DFT results

[r²SCANh] rosiaite (PbSb2O6): volume = 15 Å³ per atom; vs experimental value: volume = 14.54 Å³/atom (diffraction)
[r²SCAN+U] Li3CrF6 (#146) (remark: the magnetic order is undecided): largest atomic moment = 2.41 μB, magnetisation = 0.36 T, lead of parallel spins over the best other order = 0.0 meV per magnetic atom